First-principles data

Calculations on U6Be2Al [P6/mmm] with r2SCAN yield a volume per atom of 16.6 Å3/atom. Calculations on C2 Cu1 K1 N2 [No. 12] with r2SCAN yield a volume per atom of 20.7 Å3/atom. With r2SCAN, we obtain for Fe3 Si3 Ti1 Zr2 [No. 46] a volume per atom of 14.6 Å3/atom. With PBE, we obtain for I1 O3 Rb1 [No. 160] a volume per atom of 20.0 Å3/atom. Experiment gives I1 O3 Rb1 (Pm-3m) a volume of 18.47 Å³/atom (diffraction). Calculations on Li1 S2 Y1 [No. 166] with HSE06 yield a volume per atom of 20.2 Å3/atom. With r2SCAN, we obtain for NaIrF6 [R-3] a volume per atom of 14.5 Å3/atom. With PBE, we obtain for Al4 Ir1 Si2 Tb1 [No. 123] a volume per atom of 17.9 Å3/atom. Calculations on Sb2 Th1 [No. 129] with r2SCAN+rVV10 yield a volume per atom of 29.5 Å3/atom. When it is measured, the volume is 28.97 Å³/atom (diffraction).